Calculated properties

We ran HSE06 on the (100) facet of ordered In0.6Ga0.4As (space group C2, #5) (film 9.4 angstroms in thickness) (remark: doubtful: the cells may differ in a second way, such as a distortion that only some of them made, so their differences needn't come from the stated change) and found that its calculated bandgap energy is 1.24 eV.
We ran optB88-vdW on the (110) surface of VPd2Au2 (space group I4/mmm) (7.8 Å film) and found that its calculated bandgap energy is 0.00 eV.
We ran HSE06 on YbNi2Ge2 (space group I4/mmm, #139) and found that its calculated bandgap energy is 0.00 eV. Measurements on it find a band gap of 0 eV (a metal, no gap).
When ThPbBr6 (space group P-31c, #163) is calculated with HSE06, the calculated bandgap energy is 4.01 eV.
When the (100) surface of Ti3SnC (space group P4/mbm) (8.9 Å film) is calculated with r²SCAN+SOC, the calculated bandgap energy is 0.00 eV.
We ran HISS on the (100) facet of ZrRhAu (space group I4mm, #107) (film 8.5 angstroms in thickness) and found that its calculated bandgap energy is 0.00 eV.
When the (100) surface of SrLa4Te5 (space group I4/mmm) (4.5 Å film) is calculated with HSE06, the calculated bandgap energy is 0.00 eV.
We ran HISS on the (001) facet of Ag4SnSe5 (space group I4/m, #87) (film 5.5 angstroms in thickness) and found that its calculated bandgap energy is 0.00 eV.
When the (10-10) facet of Ti2Al (space group P6_3/mmc, #194) (film 3.9 angstroms in thickness) is calculated with HSE06, the calculated bandgap energy is 0.00 eV.
We ran PBEsol+D3(BJ) on Ag6GeSO8 (space group I4_1/amd, #141) and found that its calculated bandgap energy is 0.00 eV.
When the (100) facet of CaAuIn (space group Pnma, #62) (film 10.9 angstroms in thickness) is calculated with HSE06, the calculated bandgap energy is 0.00 eV.
We ran MS2 on Cu2CoIrS4 (space group Pm) and found that its calculated bandgap energy is 0.94 eV.